With PET-MAD-S 1.6 (machine-learned potential), we obtain for cubic NiSi2 [No. 225] (+3% uniaxial strain along [001], other dimensions held) (remark: without LO-TO splitting) a highest-frequency Γ mode without LO–TO splitting of 323 1/cm.
With PET-OMAD-S (machine-learned potential), we obtain for Hg2Zn2SeTe3 [R3m] a bulk modulus of 46 GPa.
Calculations on orthorhombic FeCoB2 [No. 26] (-3.6% biaxial strain in the (001) plane, other dimensions held) with SCAN yield a computed bandgap of 0.00 eV.
With GGA-PBEsol, we obtain for rhombohedral RuCo [No. 166] (+5.4% shear strain between [11-20] and [1-100]) (remark: not the ground state) an average nearest-neighbor distance ⟨dNN⟩ of 2.521 Å, a minimum first-shell distance around Ru of 2.521 Å and a longest Ru bond length in the first coordination shell of 2.641 Å.
With GGA-PBEsol, we obtain for trigonal NbSiC2 [No. 156] a calculated density of 4.968 g/cm3, an average nearest-neighbor distance ⟨dNN⟩ of 1.957 Å, a cell parameter a of 3.201 Å, a lattice parameter c of 16.38 Å and an avg. NN distance at the Nb site (4 neighbors) of 2.061 Å.
Calculations on monoclinic InSc3O6 [No. 8] with GGA-PBEsol yield a calculated density of 4.678 g/cm3, an average nearest-neighbor distance ⟨dNN⟩ of 2.042 Å, a cell parameter a of 11.90 Å, a b of 3.176 Å, a lattice parameter c of 6.779 Å and a cell angle beta (conventional cell) of 106.7 deg.
With GGA-PBEsol, we obtain for tetragonal Mn2ZnAl [No. 123] (+0.75% shear strain between [110] and [001]) an average DOS within approximately ±0.2 eV of the Fermi level of 0.691 states/eV per atom, a mean Fermi velocity ⟨vF⟩ of 3.750 10⁵ m/s, a spin polarization P close to the Fermi level of -46.38 %, a largest local magnetic moment (spin contribution) of 2.448 μB, an energy relative to the unstrained structure of 0.274 meV per atom and a τ of 0.958 GPa.
Experimentally, K3VO4 (I-42m) has a volume of 17.82 Å³/atom (diffraction). Calculations on K3VO4 [I-42m] with r²SCAN yield a mean atomic volume of 20.1 Å³ per atom.